{"compound": "O₈Ti₂VW", "space_group": "C2/m", "system": "+0.5% (010) biaxial strain", "method": "PET-OMat-S (machine-learned potential)", "cell volume per atom [Å3/atom]": 11.2}
{"compound": "Ba₂O₆TiZr", "space_group": "Fm3̄m", "system": "uniaxially strained by +1% along [001]", "method": "rigid-ion Morse (force field)", "cell volume per atom [Å3/atom]": 13.8}
{"compound": "SSe₆TeW₄", "space_group": "Cm", "method": "GFN1-xTB (tight binding)", "cell volume per atom [Å3/atom]": 18.6}
{"compound": "Cr₃Mo₃Si₂", "space_group": "R32", "system": "uniaxially strained by +1.5% along [0001]", "method": "DFT-PBEsol", "cell volume per atom [Å3/atom]": 12.9}
{"compound": "HfSi2O6", "space_group": "C222", "method": "DFT-PBE", "remark": "doubtful", "cell volume per atom [Å3/atom]": 17.5}
{"compound": "TaPt3", "space_group": "Pm-3m", "expt.": "TaPt3 (Pmmn): volume = 15.39 Å³/atom (diffraction)", "method": "DFT-PBEsol", "cell volume per atom [Å3/atom]": 15.4}
{"compound": "Al2PAs", "space_group": "R3m", "system": "+3% biaxial strain in the (0001) plane", "method": "PET-MAD-S 1.6 (machine-learned potential)", "cell volume per atom [Å3/atom]": 22.7}
{"compound": "cubic vanadium(III) nitride", "expt.": "volume = 8.79 Å³/atom (diffraction)", "method": "DFT-PBE", "cell volume per atom [Å3/atom]": 8.7}